DFT results

formula & space group & system & theory & remark & calculated minimum direct band gap [eV] & experiment \\
\hline
anatase HfO$_{2}$ & - & - & DFT (LDA) & - & 4.690 & HfO2 (phase not stated): smallest direct gap 5.9 eV \\
GeP & #12 & sheet, 1-layer & optB86b-vdW & - & 1.727 & bulk GeP (C2/m): band gap 0.9 eV \\
zinc-blende MgSe & F-43m & (110) surface, 8.4 Å film & DFT (PBEsol) & - & 2.786 & bulk MgSe (zincblende, F-43m): band gap 4.0 eV \\
(100) Al$_{2}$GaAs$_{3}$ surface & #119 & 10.0 Å thick layer & hybrid DFT (HSE06) & - & 1.895 & - \\
(11$\bar{2}$0) CuPt-ordered In$_{0.5}$Ga$_{0.5}$As surface & - & 8.3 Å thick layer & hybrid DFT (HSE06) & - & 1.730 & In0.5Ga0.5As (alloy, F-43m): band gap 0.72 eV (polycrystal, 300 K, direct, n = 5e16 to 2.5e18 cm-3, photoconductivity) \\
(110) R-Nb$_{2}$O$_{5}$ surface & - & 3.7 Å thick layer & HSE06@PBE & - & 4.619 & bulk Nb2O5 (orthorhombic T-phase, Pbam): band gap 3.42 eV (powder, UV-vis spectroscopy) \\
Bi4O4Cl3Br & Amm2 & sheet, 2 layers & hybrid DFT (HSE06) & - & 3.502 & - \\
GaAl$_{2}$P$_{2}$As & #44 & - & HSE06@PBE & - & 2.237 & - \\
Sr2AgAuBi2 & P-6m2 & (11-20) surface, 4.9 Å film & HSE06+D3(BJ) & - & 1.156 & - \\
(010) GaAlAsP surface & #8 & 5.9 Å thick layer & DFT (PBE) & - & 0.483 & - \\
(010) Ga$_{3}$As$_{2}$Sb surface & #44 & 6.3 Å thick layer & AM05 & doubtful: the gap is so narrow that the bands may be crossed or inverted & 0.891 & - \\
ordered In$_{0.5}$Ga$_{0.5}$S & #164 & sheet, 3 layers thick & PBE+D3 & - & 1.380 & - \\
ordered In0.25Ga0.25Al0.5N(11-20) surface & P3m1, No. 156 & 4.8 Å thick layer & HSE06@PBE & - & 2.198 & - \\
orthorhombic ZnGeN2 & Pna21 & (100) surface, 5.4 Å film & DFT (PBE) & - & 1.691 & bulk ZnGeN2 (Pna21): band gap 3.3 eV (approximate value) \\
ordered Hg$_{0.5}$Zn$_{0.5}$S & #156 & - & DFT (PBE) & - & 0.479 & - \\
(111) diamond cubic Si surface & - & 9.4 Å film with H-terminated surfaces & PW91 & - & 1.765 & bulk Si (crystalline silicon, Fd-3m): smallest direct gap 3.35 eV (E0' transition) \\
(100) Ag$_{2}$Se surface & #63 & 9.0 Å thick layer & WC & - & 0.725 & bulk Ag2Se (P212121): band gap 0.08 eV (293 K) \\
NaGeNO & #29 & - & HSE06@PBE & - & 4.372 & - \\
(100) rutile GeO$_{2}$ surface & - & 11.1 Å thick layer & DFT (r2SCAN) & - & 2.795 & bulk GeO2 (rutile, P42/mnm): band gap 4.68 eV (10 K, optical absorption) \\
TiO2 & P3121 & - & LDA+U & - & 3.890 & TiO2 (anatase, I41/amd): smallest direct gap 3.5 eV \\
KSrCO$_{3}$F & #187 & - & HSE06@PBE & - & 5.946 & optical gap 6.36 eV (single crystal, UV transmission cut-off wavelength) \\
ordered In$_{0.5}$Al$_{0.5}$N & - & (010) film, ≈12-Å-thick layer with the outermost In substituted by Sc, indices in the ordered crystal's lattice basis & DFT (PBEsol) & - & 1.291 & - \\
(11$\bar{2}$0) wurtzite InSb surface & #186 & 4.5 Å thick layer & DFT (LDA) & - & 1.245 & bulk InSb (cubic, F-43m): band gap 0.18 eV (300 K) \\
beta-GaS & #194 & sheet, 4 layers thick & PBE0@PBE & - & 3.605 & bulk GaS (P63/mmc): smallest direct gap 3.05 eV \\
Sn$_{2}$GeSe$_{6}$ & #162 & sheet, 3 layers thick & HSE06@PBE & - & 1.074 & - \\
Ga$_{3}$Se$_{2}$S & #8 & - & HSE06@PBE & - & 1.735 & - \\
(10$\bar{1}$1) ilmenite LiNbO$_{3}$ surface & - & 17.3 Å thick layer & DFT (PBE) & - & 3.721 & bulk LiNbO3 (R3c): smallest direct gap 3.8 eV (single crystal, optical absorption) \\
(11$\bar{2}$0) AlBN$_{2}$ surface & #156 & 5.7 Å thick layer & hybrid DFT (HSE06) & - & 3.443 & - \\
α-quartz SiO$_{2}$ & - & - & DFT (PBEsol) & - & 5.935 & SiO2 (P42/mnm): optical gap 8.75 eV (single crystal, 290 K, optical absorption threshold) \\
(100) CdHgZnTe$_{3}$ surface & #44 & 6.7 Å thick layer & HSE06@PBE & - & 1.831 & - \\
SiMoN2H4 & Amm2 & sheet, 2 layers & HSE06@PBE & - & 3.212 & - \\
(010) Ga$_{2}$Al$_{2}$P$_{3}$As surface & #8 & 5.9 Å thick layer & HSE06@PBE & - & 1.184 & - \\